At the r2SCAN level, Pt<sub>5</sub>Cu<sub>2</sub>Al<sub>7</sub> in Cmmm ((001) plane strained biaxially by -2.4%, remaining dimensions unchanged) (remark: doubtful) shows an E<sub>strain</sub> of 21.71 meV atom⁻¹.
According to r2SCAN, ZnGaAlS4 in I-4 (-1.2% biaxial strain in the (001) plane) has a calculated band gap of 3.55 eV.
According to AM05, NiAs-type PtBi has an E<sub>form</sub> of -0.25 eV/atom.
At the HSE06 level, In<sub>3</sub>PAs<sub>2</sub> in Immm shows an E<sub>form</sub> of -0.06 eV/atom.
At the HSE06+D3(BJ) level, CdGeTeO<sub>6</sub> in P-31m ((0001) plane strained biaxially by -1.5%, remaining dimensions unchanged) shows an average DOS within approximately ±0.4 eV of the Fermi level of 0.407 states/eV per atom.
At the rSCAN level, LaZn<sub>2</sub>GeC in Cmcm shows a calculated band gap of 0.00 eV.
At the MACE-MPA-0 (machine-learned potential) level, Mn2Ni3Au3 in Pmmm shows a softest optical mode frequency at q = 0 (negative if unstable) of 76.48 cm-1.
At the HSE06 level, Mg<sub>2</sub>TiO<sub>4</sub> in P-3m1 shows a calculated band gap of 6.04 eV.
According to r2SCAN, NiAl3 in P63/mmc (on the lattice of IrAl3) has a calculated band gap of 0.00 eV. In the lab, unstrained NiAl3 (Pnma) shows a band gap of 0 eV (metallic, no gap).
At the PBEsol level, Mo<sub>4</sub>Cu<sub>3</sub> in Fmmm shows an E<sub>form</sub> of 0.22 eV/atom.
At the HSE06 level, Ba<sub>2</sub>SbBr in R-3m shows a calculated band gap of 1.61 eV.
According to PET-OMat-S (machine-learned potential), Mg2HgS2Te in I-4m2 has a V/N of 27.8 Å3/atom.
At the WC level, Ba2RuZnO6 in Fm-3m (remark: not the ground state; doubtful: it includes the strain energy of another functional's geometry) shows an E<sub>form</sub> of -1.91 eV/atom.
At the PBEsol level, Cd<sub>2</sub>HgZnS<sub>4</sub> in Pm shows an average electron effective mass of 0.09 m_0.
At the LDA level, BaO6Rh2Sr in P3m1, no. 156 (remark: doubtful: it includes the strain energy of another functional's geometry) shows an E<sub>form</sub> of -2.05 eV/atom.
According to PBEsol, AgSmO<sub>2</sub> in R-3m has a crystallographic density D<sub>x</sub> of 8.561 g cm⁻³, a mean NN distance of 2.378 Å, an a-axis lattice constant of 3.554 Å, a cell parameter along the c axis of 15.44 Å and a mean bond length between the Ag site and its 6 nearest neighbours of 2.523 Å.
According to LDA, Na<sub>3</sub>Ba<sub>3</sub>As<sub>2</sub>Bi in P-62m (under 3 GPa) has an average electron effective mass of 0.20 m_0.
At the vdW-DF3-opt2 level, BaSrGa<sub>2</sub> in C2 (remark: doubtful: it includes the strain energy of another functional's geometry) shows an E<sub>form</sub> of -0.40 eV/atom.
At the PBEsol level, CsKIn2F6 in R3 (+1.6% biaxial strain in the (10-10) plane) shows a calculated band gap of 2.91 eV.
At the PET-OMat-S+D3(BJ) (machine-learned potential) level, C<sub>8</sub>H<sub>18</sub>N<sub>2</sub>O<sub>4</sub> in C2/m (under 3 GPa) shows a V/N of 7.1 Å3/atom. As measured, C8H18N2O4 (C2/m) at ambient pressure has a volume of 8.38 Å³/atom (298 K, diffraction).
According to r2SCAN, Zn3SbI3 in Pm has a direction-averaged hole mass m<sub>h</sub> (harmonic mean) of 0.271 m_0.
At the SevenNet-l3i5+D3(BJ) (machine-learned potential) level, Y2ScTiO6 in R-3 shows a V/N of 12.2 Å3/atom.
At the MACE-MPA-0 (machine-learned potential) level, Gd3HfO in P-4m2 shows a bulk modulus B of 88 GPa.
At the PET-OMAD-S (machine-learned potential) level, TiAu<sub>6</sub>Sn in C2/m shows a Voigt–Reuss–Hill shear modulus of 19.36 GPa, a Young's modulus E in the Hill approximation of 55.29 GPa, a Poisson's ratio from the Hill-averaged bulk and shear moduli of 0.428, a polycrystalline P-wave velocity of 3.099 km s⁻¹, a shear sound speed (polycrystalline) of 1.101 km s⁻¹ and a Debye temperature Θ<sub>D</sub> from the average sound velocity of 143.4 K.
At the PBEsol level, LiSnCl3 in Pm shows a direction-averaged hole mass m<sub>h</sub> (harmonic mean) of 2.271 m_0, a Voigt–Reuss–Hill shear modulus of 4.35 GPa, a Young's modulus E in the Hill approximation of 11.72 GPa, a Poisson's ratio from the Hill-averaged bulk and shear moduli of 0.347 and a polycrystalline P-wave velocity of 2.571 km s⁻¹.
According to mBJ, Na<sub>2</sub>TlNbO<sub>4</sub> in I-42m ((110) in-plane biaxial strain of +1%) has a calculated band gap of 4.78 eV.
According to r2SCAN+rVV10, InGaS3 in Cmc21 (-2.4% biaxial strain in the (010) plane) has a direction-averaged hole mass m<sub>h</sub> (harmonic mean) of 0.843 m_0.
According to PBEsol, Pr<sub>2</sub>MnIr<sub>2</sub> in C2/m has an E<sub>form</sub> of -0.45 eV/atom.
According to r2SCAN, VO in P4/nmm has an E<sub>form</sub> of -1.87 eV/atom. In the lab, VO (face-centred cubic, Fm-3m) shows a formation enthalpy of -431.8 kJ/mol (298 K).
According to PBEsol, SrCaMgAl<sub>7</sub> in P-4m2 (under 2 GPa) has a V/N of 21.1 Å3/atom.
According to HSE06, Mn<sub>5</sub>Pd in P-3m1 (lattice parameters set to Co<sub>5</sub>Pd values) has a calculated band gap of 0.00 eV.
At the HSE06@PBE level, BeSiN2 in Pca21 shows a calculated band gap of 6.10 eV.